DFT results

1. Sc2NiGaO6 in R3, on the lattice of Sc2NiAlO6: HSE06 hybrid DFT calculated bandgap energy 0.0 eV
2. C16H4Cl4N4 in P-1, at 1 GPa: r2SCAN meta-GGA calculated bandgap energy 1.7 eV
3. KGeBiI6 in P312: HSE06 hybrid DFT calculated bandgap energy 3.0 eV
4. Hg4Pb3STe6 in R3m: HSE06 hybrid DFT calculated bandgap energy 0.7 eV
5. HgCd4Te2Se3 in Cm: HSE06 hybrid DFT calculated bandgap energy 0.6 eV
6. Ni9Co2Fe in P4/mmm, at 4 GPa: HSE06 hybrid DFT calculated bandgap energy 0.0 eV
7. urea (CH4N2O), at 6 GPa: TASK calculated bandgap energy 6.8 eV; vs measured: CH4N2O (P-421m) at ambient pressure: optical gap = 6.18 eV (optical data)
8. VMgO3 in Cmcm: HSE06 hybrid DFT calculated bandgap energy 3.9 eV